Calculated properties

* ordered Si0.5Ge0.5 (100) (space group No. 51), 4.0 Å slab, dangling bonds saturated with H: vdW-DF-cx E_vac − E_VBM 5.1 eV
* CoF4Mg (space group No. 65): PET-OMat-S (machine-learned potential) volume per atom 12 Å^3/atom
* ordered Mg0.375Zn0.625O (space group No. 8), gallium substitutional on zinc (site 2 of 4), 1-in-10 replacement: PET-OMat-S+D3(BJ) (machine-learned potential) substitutional energy 0.1 eV
* BrCl5Rb2Tl2 (space group No. 107): DFT-PBEsol E_f -1.3 eV/atom
* SrSi2 (space group P4132), Al substituting for Si, 1 in 16: r²SCAN+SOC (remark: doubtful: it includes the strain energy of another functional's geometry) substitutional energy 0.1 eV
* NbPdS6Ta (space group No. 8): rev-vdW-DF2 E_f -1.0 eV/atom
* Mg3P2 (space group No. 164), neutral interstitial oxygen atom, 30-atom simulation cell, Mg-rich chemical potentials: MS2 (remark: doubtful: it includes the strain energy of another functional's geometry) formation energy -2.7 eV
* tetragonal O3SrTi (100), d_slab = 11.1 Å: DFT-HSE06 E_vac − E_VBM 7.2 eV [expt.: O3SrTi (cubic perovskite, Pm-3m): ionisation energy 7.5 eV ((001) face, photoelectron spectroscopy)]
* Al2As2In2PSb (space group No. 65): DFT-PBE (remark: doubtful: it includes the strain energy of another functional's geometry) energy of mixing ΔE_mix (reference states: In4PAs2Sb and Al4PAs2Sb, both in space group Cmmm) 68.86 meV/atom
* ordered Mg0.5Zn0.5O (space group No. 166), silver substitutional on zinc, 1-in-7 replacement: DFT (LDA) unit-cell edge length a 2.995 Å, cell length c 14.55 Å, mean dopant-site bond length (CN = 6) 2.232 Å, relative variation of the volume per atom 2.199 %
* β-Cl2Mg, 2D sheet, 1L nanosheet: HSE06@PBE calculated direct gap Eg,dir 7.449 eV [expt.: bulk Cl2Mg (R-3m): band gap 9.2 eV]
* CoAu (space group P4/mmm), (110) surface, 3.9 Å film: DFT-PBE density of states within about 0.2 eV of the Fermi energy 1.072 states/eV per atom, spin polarization near the Fermi level -72.95 %, largest local magnetic moment (spin contribution) 1.964 μ_B